Calculated properties

SnMoS3Se [P3m1, #156] by rev-vdW-DF2 -> cell length a 3.518 Å, c-axis length 11.83 Å, crystallographic density Dx 5.104 g/cm3, average distance from each atom to its closest neighbor 2.531 Å
GeSi3O8 [P321, #150], P321 chemical order, 50% hetero-pairs by PBE+D3 (remark: doubtful: it includes the strain energy of another functional's geometry) -> energy difference ΔE with respect to the P3 ordered configuration 0.024 meV/atom
tantalum niobium carbide Ta2Nb3C5 [Amm2, #38] by PET-OMAD-S (machine-learned potential) (remark: without LO-TO splitting) -> ω_max(Γ) 555 1/cm
HfSnS2Se2 [P2/m, #10], biaxial ε∥ = +1%, (100) plane by RPBE -> total density of states (TDOS) at EF 0.124 states/eV per atom
Fe2CoNi [I4/mmm] by MACE-MPA-0 (machine-learned potential) -> second-order elastic constant C44 109.6 GPa, isotropic Poisson ratio (VRH) 0.338, speed of sound (longitudinal, polycrystalline) 5.186 km s⁻¹, speed of sound (shear waves, polycrystal) 2.567 km s⁻¹, Debye temperature (elastic) 380.1 K
alpha-quartz SiO2 [P3221], +1% uniaxial strain along [0001] by PBE -> lowest zone-center optical phonon frequency (negative if imaginary) 113.9 1/cm, orientationally averaged electronic relative permittivity εr,∞ 2.410, directionally averaged long-wavelength refractive index 1.553, optical anisotropy Δn (ne − no) 0.013; vs expt.: unstrained SiO2 (quartz, P3121): refractive index = 1.544 (optical frequencies), size of the birefringence = 0.009 (amethyst quartz); unstrained SiO2 (α-quartz, P3121): electronic permittivity = 2.4
CdZn4S5 [R3m] by BLYP -> V/N 22 A^3/atom
Ni9Ga3C [P4/mmm], +1.5% biaxial strain in the (001) plane by PBE (remark: doubtful: the average over energy may be far from the value at the Fermi level itself, and can even change the other way) -> density of states N(E) averaged over approximately EF ± 0.4 eV 0.692 states/eV per atom
CaSrTi2O6 [P4mm] by r2SCAN -> formation energy per atom -3.4 eV/atom
tungsten molybdenum silicide W2MoSi6 [C222, #21], -1% axial strain in the [001] direction by optB88-vdW (remark: without LO-TO splitting) -> ω_max(Γ) 412 1/cm
ZrGe2SiTe8 [C2/m, #12] by SevenNet-0 (machine-learned potential) (remark: doubtful: it relaxed to a cell whose proportions differ from the given one's by over 8%) -> compression modulus 36 GPa
H2CdO2, nanosheet, +2% in-plane biaxial strain by PBEsol -> z_max − z_min of the atomic positions 4.059 Å, d_min(Cd–first shell) 2.325 Å, first-shell Cd bond distance (max.) 2.325 Å
fluorite-type CoSi2 by PBE (remark: without LO-TO splitting) -> ω_max(Γ) 332 1/cm
Co3Fe intermetallic [P-3m1, #164] by PBE -> crystallographic density Dx 8.721 g/cm3, average distance from each atom to its closest neighbor 2.486 Å, cell length a 2.500 Å, c-axis length 8.181 Å, mean bond length between the Fe site and its 12 nearest neighbours 2.513 Å
RbSr2AsI2 [P-6m2] by PBE (remark: doubtful) -> orientationally averaged electronic relative permittivity εr,∞ 5.149, directionally averaged long-wavelength refractive index 2.269
Mo3WSe8 [Pmm2], +0.75% biaxial strain in the (010) plane by PBE0 -> calculated band gap Eg 1.9 eV
Cu5AuSn2 intermetallic [Amm2, #38], biaxial ε∥ = +0.5%, (010) plane by PBEsol -> density of states N(E) averaged over approximately EF ± 0.2 eV 0.259 states/eV per atom
Ru2CoNiAl4 intermetallic [Cmmm, #65], biaxial ε∥ = -1%, (001) plane by PBEsol -> density of states N(E) averaged over approximately EF ± 0.2 eV 0.479 states/eV per atom, ΔE vs. the undeformed cell 2.802 meV/atom, mean in-plane stress σ∥ (positive = tensile) -3.524 GPa
Nb2CP MAX phase by MACE-MPA-0 (machine-learned potential) -> V/N 14 A^3/atom
InAlNSb [P3m1, #156] by PBEsol -> lowest zone-center optical phonon frequency (negative if imaginary) 60.66 1/cm
trigonal Te [P3121], at 3 GPa by LDA -> V/N 29 A^3/atom; vs expt.: Te (P3121) at ambient pressure: volume = 33.99 Å³/atom (diffraction)
barium aluminum zirconium sulfide BaAl2ZrS6 [I-42m, #121] by SevenNet-l3i5 (machine-learned potential) -> V/N 20 A^3/atom
lutetium aluminum oxide LuAlO3 [R3c, #161] by MACE-MPA-0 (machine-learned potential) -> V/N 10 A^3/atom
tungsten molybdenum telluride WMoTe4 [Cm, #8], at a pressure of 2 GPa by PBE+D3(BJ) (remark: doubtful) -> orientationally averaged electronic relative permittivity εr,∞ 18.56, directionally averaged long-wavelength refractive index 4.308